formula & symmetry & case & theory & largest atomic spin magnetic moment [μ_B] & lab value \\
\hline
FeZrF6 & Fm-3m & - & HSE06 & 3.759 & - \\
Ca3FeN3 & Cmcm & (001) surface, 9.9 Å film & HISS & 2.463 & - \\
tetragonal MnGa$_2$Se$_4$ & I-4 & - & r²SCAN+rVV10 & 4.415 & ordered moment = 4.8 μB (for Mn, neutron powder diffraction at 4.2 and 3 K) \\
tetragonal H$_4$CuBO$_4$Cl & P4/n & - & r²SCAN+D3(BJ) & 0.750 & - \\
monoclinic AuSi$_{15}$C$_{16}$ & Cm & - & r2SCAN & 0.428 & - \\
orthorhombic LaCo$_2$AsN(100) & Cmcm & 5.6 Å slab & HSEsol & 1.904 & - \\
triclinic Ag$_2$PdCoF$_6$ & P-1 & - & HSE06 & 2.749 & - \\
GdScO3 & P21/m & (010) surface, 7.7 Å film & HSE12s & 6.943 & - \\